Simulation summary

1. rock-salt silver chloride: HSE06@PBE calculated band gap 2.3 eV; vs lab value: band gap = 3.25 eV
2. Th2P2SeS (P21/m): LDA calculated band gap 0.0 eV
3. Ga3PAsSb (Cm, No. 8): PBE formation energy -0.3 eV per atom
4. rock-salt YS (Fm-3m): PET-OMat-S (machine-learned potential) volume 21 Å³ per atom; vs lab value: volume = 20.65 Å³/atom (diffraction)